DFT results

A neutral Li interstitial in CsLiZrF6 (P312) (27-atom cell) was studied in PBEsol (remark: doubtful: two programs disagree under PBEsol), where its largest single-site spin moment (m_max) equals 0.553 Bohr magnetons. Within r2SCAN+rVV10, a Mo dopant on a Cu site (Mo(Cu)) in delafossite LaCuO2 (R-3m) (sublattice concentration 1/8) (remark: doubtful: differences from other cells or methods may come from unequal k-meshes, smearings or other settings) is found to have a largest single-site spin moment (m_max) of 2.439 Bohr magnetons. InMnGaF6 (P312) was studied in AM05, where its largest single-site spin moment (m_max) equals 4.554 Bohr magnetons. Within HSE06+D3(BJ), a P dopant on a Se site (P(Se)) (next to 2 Hf and 1 V) in Hf2ZrV2Se10 (C2/m) (P doping level: 5%) is found to have a largest single-site spin moment (m_max) of 1.811 Bohr magnetons. BaTaRhO6 (P312) was studied in HLE17, where its largest single-site spin moment (m_max) equals 1.002 Bohr magnetons. LiSrCuF6 (P312) was studied in r²SCAN, where its largest single-site spin moment (m_max) equals 1.238 Bohr magnetons. Within PBEsol, a Cr dopant on a Fe site (Cr(Fe)) in skutterudite EuFe4Sb12 (sublattice concentration 1/8) (remark: not the ground state) is found to have a largest single-site spin moment (m_max) of 6.827 Bohr magnetons. Within r2SCAN+D3(BJ), a nanosheet of HfVSnS6 (Cm) (layer count 1) is found to have a largest single-site spin moment (m_max) of 1.106 Bohr magnetons. Within r2SCAN+D3(BJ), an Ir dopant on a Nb site (Ir(Nb)) in m-LaNbO4 (sublattice concentration 1/4) (remark: doubtful: the result may have an error that comes from the set-up or the analysis) is found to have a largest single-site spin moment (m_max) of 0.922 Bohr magnetons. The (11-20) surface of CaPuO4 (R-3m) (5.8 Å film) was studied in r²SCAN, where its largest single-site spin moment (m_max) equals 3.262 Bohr magnetons. A neutral Rb vacancy in Rb2TiBr6 (Fm-3m) (36-atom cell) was studied in r²SCAN, where its largest single-site spin moment (m_max) equals 0.038 Bohr magnetons. The (1 0 1) face of AmOCl (P4/nmm) (13.6 Å thick film) was studied in HSE06, where its largest single-site spin moment (m_max) equals 5.392 Bohr magnetons. Tl2CdMnF6 (Fm-3m) was studied in PBEsol, where its largest single-site spin moment (m_max) equals 4.483 Bohr magnetons. Within r2SCAN+D3(BJ), a sheet of UNI (P4/nmm) (1 layer) is found to have a largest single-site spin moment (m_max) of 1.619 Bohr magnetons. The (11-20) face of CsCrSe2 (R-3m) (3.9 Å thick film) was studied in HSE06, where its largest single-site spin moment (m_max) equals 3.201 Bohr magnetons. A neutral Ga vacancy (V(Ga)) in ordered In0.6Ga0.4N (Imm2) (30-atom simulation cell) was studied in r²SCAN (remark: doubtful: the cell may not be fully relaxed), where its largest single-site spin moment (m_max) equals 0.644 Bohr magnetons. Mg7NiO8 (P4/mmm) was studied in EV93, where its largest single-site spin moment (m_max) equals 1.627 Bohr magnetons. Within SCAN+rVV10, MnBe5Te6 (Cm) is found to have a largest single-site spin moment (m_max) of 4.346 Bohr magnetons. A film, in (110) orientation, of GdPdBi (approximately 12 Å thick, with La on the outermost Gd sites) was studied in HSE12s, where its largest single-site spin moment (m_max) equals 7.078 Bohr magnetons. Within HSE06, CrMnO2F2 (Cmmm) is found to have a largest single-site spin moment (m_max) of 3.496 Bohr magnetons. The (100) surface of Cu2Ge3O8 (C2/m) (4.8 Å film) was studied in r2SCAN+D3(BJ) (remark: not the ground state), where its largest single-site spin moment (m_max) equals 0.653 Bohr magnetons. Mg3VO4 (Cmmm) was studied in TASK, where its largest single-site spin moment (m_max) equals 2.671 Bohr magnetons. Tl2VCl6 (Fm-3m) was studied in HSE06, where its largest single-site spin moment (m_max) equals 1.107 Bohr magnetons. Within PBEsol+SOC, Mg5NiO6 (C2/m) is found to have a largest single-site spin moment (m_max) of 1.520 Bohr magnetons and a max. abs. orbital moment on a single atom of 0.132 Bohr magnetons. trirutile-type NiTa2O6 was studied in r2SCAN-L, where its largest single-site spin moment (m_max) equals 1.623 Bohr magnetons. Experiment gives NiTa2O6 (P42/mnm) an ordered moment of 1.93 μB (tri-rutile, for Ni, 2 K, neutron powder diffraction). Within HSE06, the (0 0 1) face of NiWO4 (P21/c) (7.5 Å thick film) is found to have a largest single-site spin moment (m_max) of 1.727 Bohr magnetons. A neutral Bi vacancy (V(Bi)) (8-fold site) in SrMnBi2 (C2) (32-atom simulation cell) was studied in HISS, where its largest single-site spin moment (m_max) equals 4.518 Bohr magnetons. The (11-20) face of KCrSeTe (R3m) (5.9 Å thick film) was studied in PBEsol, where its largest single-site spin moment (m_max) equals 3.068 Bohr magnetons. A (11-20) film of Ba2AgSi (about 9 Å thick (on the ordered crystal's own axes), with Cu for the outermost Ag) was studied in HSE03, where its largest single-site spin moment (m_max) equals 0.036 Bohr magnetons. Within PBEsol+U, the (1 1 0) face of LiTiSi2O6 clinopyroxene (C2/c) (12.6 Å thick film) is found to have a largest single-site spin moment (m_max) of 0.938 Bohr magnetons. MgMn2Cl6 (C2/m) was studied in r²SCAN (remark: not the ground state), where its largest single-site spin moment (m_max) equals 4.567 Bohr magnetons. Within r²SCAN, Cs2RuF2I3Br (Fmm2) is found to have a largest single-site spin moment (m_max) of 1.663 Bohr magnetons.